Computed values

[r2SCAN+U+rVV10] Sn3VO5 (P4mm) (remark: the magnetic order is undecided): net magnetic moment = 0.00 μB per atom
[r2SCAN+D4] S (C2/c): density = 2.05 g/cm³, energy above competing phases = 50 meV/atom [experiment: S (octahedral (orthorhombic), Fddd): density = 2.07 g/cm³ (273 K)]
[G0W0 from HSE06] SrMo₆Se₆ (P1̄): least direct gap by G0W0 from HSE06 = 0.36 eV, excess of the least direct gap over the band gap by G0W0 from HSE06 = 0.06 eV
[r2SCAN] ordered In₀.₂₅Al₀.₇₅As (P4̄3m): volume = 24.1 Å³ per atom
[r2SCAN] Ag₃Al₇O₁₂ (P3̄1m): formation energy = -2.63 eV per atom
[r2SCAN] RuSi2O6 (P21): formation energy = -2.35 eV per atom
[r2SCAN] Mg2Fe13V8O32 (C2/m): calculated least direct gap = 0.30 eV
[r2SCAN] Mo₅Si₂ (Pmm2): volume = 14.5 Å³ per atom
[r2SCAN] PtCrTe₂ (C2/m): density = 8.81 g/cm³, energy above competing phases = 172 meV/atom, cohesive energy = 3.70 eV/atom, states at Fermi level = 0.35 per eV per atom
[r2SCAN] NbMnGe (P6̄2m): formation energy = -0.43 eV per atom
[r2SCAN] MnAuSi₂ (Amm2): net magnetic moment = 0.00 μB per atom
[r2SCAN+rVV10] CaMg₄Te₅ (I4/mmm): formation energy = -1.16 eV per atom
[r2SCAN+rVV10] PdS₂O₇(100) (Cmcm): ionization potential = 7.25 eV
[r2SCAN] Ti₆CuGa (Pmm2) (remark: the magnetic order is undecided): largest atomic moment = 0.85 μB, magnetisation = 0.04 T, size of the spin polarisation at Fermi level = 1 %
[diffusion Monte Carlo on cohesion (with LDA's fixed nodes, against r2SCAN)] Cs₄SiBr₃ (P4̄2m): correction by diffusion Monte Carlo to the cohesive energy = 0.07 eV per atom
[r2SCAN+rVV10] MgBeSe2 (P2/m): density = 4.15 g/cm³, energy above competing phases = 162 meV/atom, cohesive energy = 3.82 eV/atom
[r2SCAN] Ca₂LuS₃ (P3̄m1): net magnetic moment = 0.00 μB per atom
[r2SCAN] Cu₅Si₂ (P6₃cm): net magnetic moment = 0.00 μB per atom
[r2SCAN] TiVSi₄ (F222): density = 4.43 g/cm³, energy above competing phases = 28 meV/atom, cohesive energy = 5.15 eV/atom, states at Fermi level = 0.31 per eV per atom
[r2SCAN] Na2FeAlMo2O10 (P-6m2): largest atomic moment = 3.68 μB, magnetisation = 0.00 T, lead of parallel spins over the best other order = -306 meV per magnetic atom
[HSE06] chalcopyrite BeSiAs2 (I-42d): calculated band gap = 1.66 eV
[r2SCAN+rVV10] WSe₅ (P2₁): calculated band gap = 0.26 eV
[r2SCAN+rVV10] CdTe (P3̄m1): formation energy = -0.43 eV per atom [experiment: CdTe (F-43m): formation enthalpy = -93 kJ/mol, or -0.48 eV/atom (298 K, thermochemical tables)]
[PBEsol+DMFT at 600 K] Sr3ZnCoO6 (R-3c), double counting: following, kelvin: 600: magnetic ions' share of the states at the poorer edge of that gap = 71 %